First-principles data

DFT (PBE) gives LaScAl2O6 in P4/mmm (on the lattice of LaYAl2O6) an average electron effective mass of 0.84 m₀. DFT (LDA) predicts that the cadmium nickel oxide CdNi2O4 in #227 has a max. atomic spin moment ms of 0.644 μ_B. DFT (r2SCAN) predicts that the niobium phosphide NbP in #187 has an average DOS within approximately ±0.2 eV of the Fermi level of 0.218 states/eV per atom. DFT (PBEsol) gives the zinc tantalum antimonide ZnTaSb2 in #160 an average DOS within approximately ±0.2 eV of the Fermi level of 0.795 states/eV per atom and an average Fermi velocity of 2.146 10⁵ m/s. DFT (LDA) predicts that the yttrium rhenium osmium silicide YReOs2Si2 in #65 (at a pressure of 4.5 GPa) has an average DOS within approximately ±0.2 eV of the Fermi level of 0.703 states/eV per atom. GFN1-xTB (tight binding) predicts that In3P2As in #8 (Cm ordering, 44% unlike pairs) has a volume per atom of 27 Å^3/atom. In experiments on unstrained NaPN2 (I-42d), the volume is 10.78 Å³/atom (diffraction). PET-OMAD-S (machine-learned potential) gives chalcopyrite NaPN2 (ε_biax = -1.6% in the (001) plane) a volume per atom of 11 Å^3/atom. PET-OMat-S (machine-learned potential) gives ordered SnSe0.5Te0.5 in #12 (remark: doubtful: it includes the strain energy of another functional's geometry) a heat of formation of -0.3 eV atom⁻¹.